[DFT-PBE] willemite-II Si3N4 in I-43d: calculated direct band gap = 4.288 eV [experiment: Si3N4 (cubic spinel, Fd-3m): band gap = 4.8 eV (powder, soft X-ray absorption and emission spectroscopy)]
[DFT-HSE06] orthorhombic Ti2GeO6 in C222: calculated direct band gap = 5.262 eV